Simulation summary

Mg2PdZn (P4/mmm) (-3% uniaxial strain along [110]) was studied in GGA-PBEsol, where its mean lateral strain ε_lat equals 1.231 %. PdNi (R-3m) was studied in WC, where its net magnetization equals 0.53 Bohr magnetons per atom. cubic SbRb3 was studied in PBE+D3(BJ), where its CBM effective mass equals 0.12 mₑ. Cs3RbCl4 (Cmmm) (Cmmm ordered phase, 33% dissimilar pairs) was studied in GGA-PBE, where its calculated band gap Eg equals 4.93 eV. Within GGA-PBEsol, a nanosheet of MoTe2 (under an in-plane biaxial strain of +3.6%) is found to have a lowest ω_opt(Γ) (< 0 if imaginary) of 115.6 cm⁻¹. Within GGA-PBE, CaMgB8 (Pmn21) (-1.5% biaxial strain in the (001) plane) is found to have an energy relative to the unstrained structure of 4.621 meV/atom and a mean in-plane stress (negative in compression) of -5.191 GPa. Within HSE06, CdZnS2 (P-4m2) (+1% uniaxial strain along [110]) is found to have a calculated band gap Eg of 2.35 eV. Within PET-MAD-S 1.6 (machine-learned potential), Ga3NPAs (Cm) ((001) plane strained biaxially by -2%) is found to have an energy relative to the unstrained structure of 8.064 meV/atom and a mean in-plane stress (negative in compression) of -3.756 GPa. Within HSE06@PBE, a sheet of GeSb2Se2Te2 (+1.5% biaxial strain in its plane) (remark: doubtful: the step to a band edge, which was taken from another method's bands, may not hold here) is found to have a calculated lowest direct band-gap energy E_dir of 1.067 eV. In experiments on GaN (P63mc), the static permittivity is 8.9 (2H). GaN was studied in GGA-PBEsol, where its static relative permittivity equals 10.5. Mn2SeTe (P-6m2) (uniaxial strain ε = -1.2% along [0001]) was studied in AM05, where its Fermi velocity averaged over the Fermi surface equals 3.198 10⁵ m/s and its largest local spin magnetic moment μ_spin equals 3.758 Bohr magnetons. InGaP2 (P3m1) (P3m1 ordered phase, 38% dissimilar pairs) was studied in PET-MAD-S 1.6 (machine-learned potential), where its E_rel (reference: P3m1 ordering, 25% unlike pairs) equals 0.355 meV/atom. Within GGA-PBE, TaWMo2 (Fm-3m) is found to have an elastic Debye temperature θD of 371.9 K. When MgB2SnO6 (R-3) is measured, a = 4.707, c = 14.93 Å (diffraction). MgB2SnO6 (R-3) was studied in GGA-PBE, where its lattice parameter a equals 4.766 Å, its unit-cell edge length c equals 15.15 Å, its crystal density equals 4.355 g/cm3 and its ⟨dNN⟩ equals 1.533 Å. Hf2Nb2TiC5 (I4mm) (at 4 GPa) was studied in GGA-PBE, where its density of electronic states g(E) within roughly 0.2 eV on either side of the Fermi level equals 0.271 states/eV per atom. Within B3LYP, ScInGaN3 (Imm2) ((001) plane strained biaxially by -1.2%) is found to have a calculated lowest direct band-gap energy E_dir of 2.983 eV. Within GGA-PBE, Mg4HfSiO8 (C2/m) (+2% uniaxial strain along [010]) is found to have a calculated band gap Eg of 3.34 eV. Within PW91, Pb2STe (C2/m) is found to have a CBM effective mass of 0.39 mₑ. scheelite-type ZrSiO4 ((100) plane strained biaxially by +1%) was studied in r²SCAN, where its orientationally averaged effective hole mass (harmonic average) equals 1.475 mₑ. In2Ga2As3Sb (R3m) (uniaxial strain ε = +0.75% along [0001]) was studied in GGA-PBEsol, where its volume equals 27.0 Å³ per atom. YScAlN3 (P3m1) was studied in RPBE, where its calculated band gap Eg equals 0.40 eV. Within MACE-MPA-0+D3(BJ) (machine-learned potential), CdHg4S5 (I-4m2) is found to have an arithmetic mean of the Voigt and Reuss shear moduli of 12.77 GPa, a Hill-averaged Young's modulus of 35.58 GPa, a single-crystal elastic constant C11 of 80.09 GPa, a single-crystal elastic constant C12 of 35.37 GPa, a single-crystal elastic constant C13 of 51.79 GPa and a single-crystal elastic constant C33 of 62.45 GPa. Within HSEsol, AgCrS2 (R3m) (+2% biaxial strain in the (0001) plane) is found to have a calculated band gap Eg of 1.82 eV. WMo3S6Se2 (Pmm2) was studied in GFN1-xTB (tight binding) (remark: doubtful: it relaxed to a cell whose proportions differ from the given one's by over 8%), where its calculated band gap Eg equals 1.17 eV. Within GFN1-xTB (tight binding), MoSSe (P-3m1) (remark: doubtful: it relaxed to a cell whose proportions differ from the given one's by over 8%) is found to have a volume of 19.1 Å³ per atom. TaIrO4 (P21/c) (pressure: 10 GPa) was studied in r²SCAN, where its longest Ta–X distance (X = first-shell neighbor) equals 2.012 Å and its dilatation ΔV/V equals -3.044 %. CaZn3O4 (Amm2) ((010) plane strained biaxially by -2%) was studied in LDA, where its volume equals 12.8 Å³ per atom. InGa2Sb3 (C222) was studied in PET-OMat-S+D3(BJ) (machine-learned potential) (remark: without LO-TO splitting), where its highest Γ-point phonon frequency equals 211 cm⁻¹. PtPdTe2Se2 (Pm) was studied in GGA-PBEsol, where its volume equals 21.6 Å³ per atom. Experimentally, unstrained Mo3Ge (Pm-3n) has a band gap of 0 eV (a metal, no gap). Within r²SCAN, A15 Mo3Ge (Pm-3n) (in the Mo3Si lattice) is found to have a calculated band gap Eg of 0.00 eV. Within GGA-PBEsol, Ba2TiSnO6 (P4/mmm) (remark: without LO-TO splitting) is found to have a highest Γ-point phonon frequency of 687 cm⁻¹. Measurements on unstrained BaTiO3 (Pm-3m) find a band gap of 3.41 eV (thermal gap from high-temperature equilibrium conductivity (above 600 C), conductivity minimum vs PO2). cubic perovskite BaTiO3 ((001) plane strained biaxially by +0.8%) was studied in r2SCANh, where its calculated lowest direct band-gap energy E_dir equals 3.020 eV.